Computed values

Formula, Symmetry, Case, Theory, Remark, Result, experiment
CuPt-ordered GaAlAs2, R3m, -, PBEsol+D3, -, average volume per atom 22.9 A^3/atom, -
GeSi5, C2/m, -, MS2, -, calculated Eg 0.75 eV, -
Al10Co2Cu2Ir, P4mm, +1% equibiaxial strain in (001), RPBE, -, calculated Eg 0.00 eV, -
Mn3Co3Sn2, Amm2, -2% biaxial strain in the (001) plane, DFT-r2SCAN, doubtful, "strain energy 7.298 meV atom⁻¹; average in-plane normal stress (+ tensile, − compressive) -4.050 GPa", -
SSe3Sn2, P3m1, -, r²SCAN+D3(BJ), -, crystal density 5.747 g cm⁻³; mean nearest-neighbour distance 2.724 Å; a 3.732 Å; c 12.13 Å; average Sn-site bond length (6 nearest neighbors) 2.732 Å, -
N3NbTa2, P-62m, -, DFT-PBE, -, density of electronic states g(E) within roughly 0.2 eV on either side of the Fermi level 0.122 states/eV per atom, -
2H-SiC, P63mc, "+1% uniaxial strain along [0001], other dimensions held", DFT-PBE, -, lowest optical-branch frequency at the BZ center (negative for an imaginary mode) 257.4 cm-1; mean electronic dielectric constant ε∞ 7.117, "unstrained SiC (P63mc): electronic permittivity = 6.51 (in the basal plane, long-wavelength limit of Cauchy fit to measured indices)"
ScSbSe2Te2, P-6m2, -, rev-vdW-DF2, -, density of electronic states g(E) within roughly 0.2 eV on either side of the Fermi level 0.707 states/eV per atom, -
wurtzite GeSi, -, -, DFT-r2SCAN, -, average volume per atom 21.4 A^3/atom, -
In2GaAs3, Imm2, -, DFT-r2SCAN, -, heat of formation -0.40 eV/atom, -
CO4Si, Cc, -, RPBE, -, CBM effective mass 0.72 m₀, -
BiPPbSn, R3m, -, PET-MAD-S 1.6+D3(BJ) (machine-learned potential), -, c11 44.71 GPa; c12 18.08 GPa; c13 12.38 GPa; c33 20.20 GPa; c44 -1.82 GPa, -
IrNiSi4, R-3m, -, DFT-PBEsol, -, density of electronic states g(E) within roughly 0.2 eV on either side of the Fermi level 0.224 states/eV per atom, -
orthorhombic FeS2, -, -1.5% equibiaxial strain in (001), DFT-HSE06, -, calculated lowest direct band-gap energy E_dir 2.747 eV, -
O2Ti, Pnma, +2.25% [100]/[001] shear strain, PET-OMat-S (machine-learned potential), -, lowest optical-branch frequency at the BZ center (negative for an imaginary mode) 23.98 cm-1, -
SnSi9, R3m, -, PET-OMAD-S (machine-learned potential), -, c44 33.85 GPa; Poisson's ratio (Hill) 0.282; Vickers hardness (empirical model) 6.131 GPa; longitudinal acoustic velocity (polycrystalline average) 6.793 km/s; polycrystalline transverse sound velocity 3.742 km/s; Debye temperature from elastic constants 448.1 K, -